First-principles data

Q: What does r²SCAN give for InZrN in P-4m2?
A: The theoretical density is 7.12 g/cm^3, the crystal binding energy relative to isolated atoms is 5.56 eV atom⁻¹ and the DOS at E$_F$ is 0.36 per eV per atom.

Task: estimate the r²SCAN result for the tungsten germanide W$_4$Ge$_3$ in No. 129.
Answer: theoretical density 14.81 g/cm^3, formation energy with respect to competing phases 96 meV per atom, crystal binding energy relative to isolated atoms 6.12 eV atom⁻¹ and DOS at E$_F$ 0.21 per eV per atom

Q: What does r²SCAN give for FIn$_2$Li$_3$Se$_4$ in No. 8?
A: The theoretical density is 4.26 g/cm^3, the formation energy with respect to competing phases is 36 meV per atom and the crystal binding energy relative to isolated atoms is 3.49 eV atom⁻¹.

Task: estimate the r2SCAN+rVV10 result for N$_2$O$_{10}$Se$_3$Zr$_8$ in No. 166.
Answer: theoretical density 6.10 g/cm^3, formation energy with respect to competing phases 54 meV per atom and crystal binding energy relative to isolated atoms 7.14 eV atom⁻¹

Q: What does r²SCAN give for the Pa-Ni-Al compound PaNi$_2$Al$_3$ in No. 191?
A: The theoretical density is 7.67 g/cm^3, the formation energy with respect to competing phases is -43 meV per atom, the crystal binding energy relative to isolated atoms is 5.01 eV atom⁻¹ and the DOS at E$_F$ is 0.48 per eV per atom.

Task: estimate the r²SCAN result for Y2MoN3 in C2/m.
Answer: ΔE$_f$ -1.40 eV atom⁻¹

Q: What does the RPA on formation and cohesion (on r2SCAN's orbitals) give for C$_2$SiTi$_3$ MAX phase?
A: The RPA atomization energy per atom is 6.27 eV atom⁻¹.

Q: What does r²SCAN give for the vanadium cobalt boride VCoB$_4$ in No. 166?
A: The modulus of rigidity is 209 GPa and the Young's modulus E is 507 GPa.

Task: estimate the r2SCAN+U result for Ni2InAlO5 in Pmma.
Answer: theoretical density 5.88 g/cm^3 and formation energy with respect to competing phases 44 meV per atom

Q: What does r2SCAN+U give for the barium lanthanum iron oxide BaLaFe$_3$O$_7$ in No. 35?
A: The stabilization energy of the most stable spin configuration found, collinear or not, relative to the trial's own configuration is 10.4 meV per magnetic atom, the energy gain of noncollinear order at fixed geometry is 10.6 meV per magnetic atom, the angle between the nearest non-collinear spins is 126 degrees, the energy lowering from the most stable collinear to a non-collinear spin structure is 9.6 meV per magnetic atom, the stabilisation energy of non-coplanar magnetic order with respect to the lowest-energy planar or collinear order is 0.0 meV per magnetic atom and the energy of the FM state above the lowest magnetic order (collinear or noncollinear) is 186 meV per magnetic atom.

Task: estimate the r²SCAN result for an As$_2$Ba$_3$InLiO$_5$Sc$_2$(103) slab in No. 119 (remark: may be polar).
Answer: surface formation energy 0.87 J m⁻²

Task: estimate the r²SCAN result for the (110) surface of Ag2TeO3 in P21/c.
Answer: surface formation energy 0.31 J m⁻²

Task: estimate the HSE06 result for B$_3$N$_8$P$_3$ in No. 159.
Answer: calculated VBM–CBM gap 3.11 eV

Q: What does r2SCAN+rVV10 give for the cesium telluride Cs$_2$Te in No. 225?
A: The ΔE$_f$ is -1.24 eV atom⁻¹.
In experiments on Cs2Te (Pnma), the formation enthalpy is -361.42 kJ/mol (solution calorimetry).

Task: estimate the r²SCAN result for O$_7$RuTeTi in No. 14.
Answer: net magnetization 0.00 μB per atom

Task: estimate the r²SCAN result for the V-Rh compound V$_4$Rh in No. 12.
Answer: volume per atom 13.2 Å^3/atom

Q: What does r²SCAN give for Al$_2$KO$_6$Sb in No. 12?
A: The volume per atom is 12.2 Å^3/atom.

Q: What does r²SCAN give for AlBe$_2$NO$_2$ in No. 186?
A: The net magnetization is 0.00 μB per atom.

Q: What does r²SCAN give for a (112) slab of Ca-Mn-Al compound Ca$_2$MnAl$_3$ in No. 5?
A: The surface formation energy is 1.05 J m⁻².

Task: estimate the r²SCAN result for BLi$_5$O$_4$ in No. 61.
Answer: modulus of rigidity 63 GPa and Young's modulus E 153 GPa

Task: estimate the r2SCAN+rVV10 result for anhydrous carnotite (KO$_6$UV).
Answer: volume per atom 15.3 Å^3/atom
In experiments on it, the volume is 15.65 Å³/atom (diffraction).

Task: estimate the r²SCAN result for the cobalt molybdenum nitride Co$_3$MoN$_4$ in No. 215.
Answer: volume per atom 10.8 Å^3/atom

Q: What does r2SCAN+rVV10 give for the potassium sodium mercury germanide KNaHgGe in No. 11?
A: The bulk elastic modulus is 21 GPa.

Q: What does r²SCAN give for MnFe3SiB4 in P42mc?
A: The net magnetization is 0.80 μB per atom.

Task: estimate the r2SCAN+U result for the copper nickel oxide CuNi$_2$O$_3$ in No. 15.
Answer: calculated minimum vertical gap between the valence and conduction bands 1.37 eV

Q: What does r²SCAN give for the titanium boride Ti$_7$B$_3$ in No. 31?
A: The net magnetization is 0.00 μB per atom.

Task: estimate the r²SCAN result for the magnesium sulfide MgS in No. 136.
Answer: net magnetization 0.00 μB per atom

Task: estimate the r²SCAN result for the tungsten iron phosphide WFeP in No. 189.
Answer: ΔE$_f$ -0.26 eV atom⁻¹

Q: What does r2SCAN+rVV10 give for the magnesium indium selenide MgInSe$_2$ in No. 139 (no spin)?
A: The theoretical density is 5.46 g/cm^3, the crystal binding energy relative to isolated atoms is 3.46 eV atom⁻¹ and the DOS at E$_F$ is 0.362 per eV per atom.

Q: What does r²SCAN give for Ca$_3$OS$_4$Ti in No. 12?
A: The volume per atom is 20.3 Å^3/atom.

Task: estimate the r²SCAN result for Cr2UO6 in P-31m.
Answer: ΔE$_f$ -2.81 eV atom⁻¹

Q: What does PBEsol+DMFT at 600 K give for the barium chromium niobium oxide Ba$_2$CrNb$_4$O$_9$ in No. 47 (double counting: following, bands: pbesol, kelvin: 600)?
A: The relative DMFT spectral weight of the magnetic ions at the poorer gap edge (taken as 0 for no gap or a gap set by a wide band) is 0.00 %.